- orthorhombic Mn2Fe2O5 (Cmcm): r2SCAN+rVV10 magnetic moment per atom 0.00 μB/atom
- monoclinic BaMnP2 (P2_1/m): r²SCAN magnetic moment per atom 0.00 μB/atom
- tetragonal BaCrRuH6 (I4_1md): r²SCAN magnetic moment per atom 0.44 μB/atom
- tetragonal In2AlP3 (I-4m2): HSE magnetic moment per atom 0.00 μB/atom
- tetragonal Cs2Cu2TiTe4 (P4_2/mcm): GGA-PBE magnetic moment per atom 0.00 μB/atom
- hexagonal SrCa2P2 (P6_3/mmc): HSEsol magnetic moment per atom 0.00 μB/atom
- triclinic Re3N3F14 (P1): r²SCAN magnetic moment per atom 0.00 μB/atom
- monoclinic niobium tetrachloride (C2/m): r2SCAN+rVV10 magnetic moment per atom 0.00 μB/atom
- cubic Bi2Nb3Te5 (I-43m): r2SCAN+rVV10 magnetic moment per atom 0.00 μB/atom
- rhombohedral KLiOs2O6 (R3): r²SCAN magnetic moment per atom 0.00 μB/atom
- wurtzite-stannite Cu2MnSiS4: r2SCAN+rVV10 magnetic moment per atom 0.00 μB/atom
- tetragonal Cs2PdI2Cl4 (I4/mmm): HSEsol magnetic moment per atom 0.00 μB/atom
- rhombohedral cobalt(II) iodide (R-3m): r2SCAN+rVV10 magnetic moment per atom 0.00 μB/atom
- Mn7O8(AsO4) (P-4m2): r²SCAN (remark: the magnetic order is undecided) magnetic moment per atom 1.50 μB/atom
- tetragonal LaZnPO (P4/nmm): r2SCAN+rVV10 magnetic moment per atom 0.00 μB/atom
- rhombohedral TlLuZr3S8 (R-3m): r2SCAN+rVV10 magnetic moment per atom 0.00 μB/atom
- tetragonal Fe4Co2NiIr (P4/mmm): r²SCAN magnetic moment per atom 2.23 μB/atom
- triclinic Co3O(SeO4)(OH)4 (P1): r2SCAN+U magnetic moment per atom 0.00 μB/atom
- Rb2KFeF5 (Pmm2): HSE magnetic moment per atom 0.00 μB/atom
- GdFeO3-type bismuth manganite: GGA-PBE magnetic moment per atom 0.00 μB/atom [expt.: BiMnO3 (C2/c): net moment = 0.78 μB/atom (at 5 K)]
- tetragonal potassium perchlorate (I4_1/a): GGA-PBE magnetic moment per atom 0.00 μB/atom
- Be3P2 (P-4m2): r2SCAN+rVV10 magnetic moment per atom 0.00 μB/atom
- Li9Al4As7 (F-43m): r²SCAN magnetic moment per atom 0.00 μB/atom
- orthorhombic Rb2LiVO4 (Cmc2_1): GGA-PBE magnetic moment per atom 0.00 μB/atom
- Ag4Cr5S10 (C2/m): r2SCAN+rVV10 magnetic moment per atom 0.42 μB/atom
- hexagonal Cs2CaYI6 (P-6m2): r²SCAN magnetic moment per atom 0.00 μB/atom
- rhombohedral Cs2CoPdF6 (R-3m): r2SCAN+U magnetic moment per atom 0.20 μB/atom
- tetragonal Mn5PtSn2 (P-4m2): r²SCAN magnetic moment per atom 1.33 μB/atom
- orthorhombic lead hafnate (Pnma): GGA-PBE magnetic moment per atom 0.00 μB/atom
- monoclinic CsGeBrCl2 (Cm): r2SCAN+rVV10 magnetic moment per atom 0.00 μB/atom
- monoclinic YAuSe2 (C2/m): r2SCAN+rVV10 magnetic moment per atom 0.00 μB/atom
- tetragonal CsICl (I4/mmm): r2SCAN+rVV10 magnetic moment per atom 0.00 μB/atom